First-principles data

ordered InTe₀.₅Se₀.₂₅S₀.₂₅ in Cm, #8
functional: PBEsol+D3
computed bandgap: 0.2 eV

3R-molybdenum diselenide
functional: LDA
remark: doubtful: it includes the strain energy of another functional's geometry
ΔHf: -0.7 eV/atom
expt.: MoSe2 (P63/mmc): formation enthalpy -234.2 kJ/mol (powder, 298.15 K, fluorine-combustion calorimetry)

Ge5SiP6 in Cm
functional: HSE06@PBE
computed smallest direct gap: 0.903 eV

Nb₂CN in Pmm2, #25, neutral N-site vacancy, periodic cell with 32 atoms
functional: r2SCAN
electronic DOS in a window of about ±0.4 eV centered on the Fermi energy: 0.488 states/eV per atom

ordered Ga₀.₅Al₀.₅N, (100)-oriented film, thickness ≈ 10 Å, indexed as {11-20} in the underlying hexagonal cell, Sb substituted for the outermost Al
functional: PBE
computed bandgap: 2.2 eV

TaSbO₄F₂ in I4̄2m, #121
functional: PBE
me*: 0.43 m_e

α-PdBi₂
functional: PET-OMat-S (machine-learned potential)
cell volume per atom: 26 Å³/atom
expt.: volume 24.95 Å³/atom (diffraction)

Hf3ZrO8 in P2/m, neutral Li interstitial, 24-atom cell
functional: PBEsol
largest atomic shift in the host crystal: 0.302 angstrom

arsenic triselenide (As₂Se₃) in C2/m, #12, two-dimensional crystal, number of layers: 4
functional: HSE03
computed smallest direct gap: 1.010 eV
expt.: bulk As2Se3 (phase not stated): smallest direct gap 2.2 eV (single crystal, optical absorption and photoconduction)

rock-salt lead telluride, (1 1 0) face, 6.8-Å-thick slab
functional: PBEsol
electron work function: 4.5 eV
expt.: PbTe (cubic, Fm-3m): work function 5 eV (298 K)

LiLu2Pt in Fm-3m, (110) surface, 9.6 Å film
functional: PBEsol
electron work function: 3.4 eV

HgZnTe2 in P3m1, (11-20) surface, 4.4 Å film
functional: PBE+D3
VBM depth below vacuum: 5.4 eV

ordered Sn₀.₆₂₅Si₀.₃₇₅ in P4̄3m, #215
functional: PBE
calculated density: 4.712 g/cm^3
mean nearest-neighbour (NN) spacing: 2.671 angstrom
unit-cell parameter a: 6.205 angstrom
Si–neighbour distance averaged over the 4 closest atoms: 2.653 angstrom
Sn–neighbour distance averaged over the 4 closest atoms: 2.709 angstrom

Nb₂TaCN₂ in C2, #5, O-for-C substitution, (100) biaxial strain ε∥ = +2.4% (ordered-cell indexing), 1 of 4 sublattice sites
functional: PBEsol
electronic DOS in a window of about ±0.4 eV centered on the Fermi energy: 0.284 states/eV per atom

ordered Mg₂AsBr₀.₇₅Cl₀.₂₅ in R3̄m, #166
functional: PBE
remark: doubtful: the cell and its end members may not have kept one structure
enthalpy of mixing ΔH_mix from the R3̄m end members Mg₂AsBr and Mg₂AsCl: 1.882 meV per atom

ordered GaSe₀.₇₅S₀.₂₅ in Cm, #8, two-dimensional crystal, layer count 1
functional: r²SCAN+D3(BJ)
remark: doubtful
mh* (harmonic average over directions): 3.009 m_e

Na2BiNbO6 in R3
functional: PBEsol
unit-cell parameter a: 5.588 angstrom
lattice parameter c: 13.85 angstrom

3R-molybdenum disulfide in R3m, #160, two-dimensional crystal, number of layers: 3
functional: HSE06
computed bandgap: 1.6 eV

Sc2InYN4 in Cmmm
functional: PET-OMAD-S+D3(BJ) (machine-learned potential)
cell volume per atom: 12 Å³/atom

ordered ZrSTe₀.₂₅Se₀.₇₅, two-dimensional crystal
functional: PBEsol
VBM depth below vacuum: 5.4 eV

Ti₄C₃N in R3̄m, #166, (112̄0) face, 6.0-Å-thick slab
functional: PBE
remark: doubtful: it includes the strain energy of another functional's geometry
surface formation energy: 3.4 J m⁻²

ordered Cd₀.₅Hg₀.₅S₀.₅Te₀.₅ in R3m, #160, (112̄0) face, 8.7-Å-thick slab
functional: PBEsol
mean nearest-neighbour (NN) spacing: 2.554 angstrom
film thickness measured between the outermost atomic centers: 7.478 angstrom
closest atom–atom distance: 2.464 angstrom

ordered Ge₁.₅Si₁.₅N₄ in P6̄, #174, C-for-N substitution (next to 3 Ge), 1 out of 16
functional: PBEsol
unit-cell parameter a: 7.888 angstrom
lattice parameter c: 2.986 angstrom
average distance from the impurity site to the 3 nearest atoms: 1.889 angstrom
per-atom volume change ΔV/V0: 1.142 %

InN in F-43m, (110) surface, 8.9 Å film
functional: r2SCAN
mean nearest-neighbour (NN) spacing: 2.121 angstrom
film thickness measured between the outermost atomic centers: 7.157 angstrom
closest atom–atom distance: 2.063 angstrom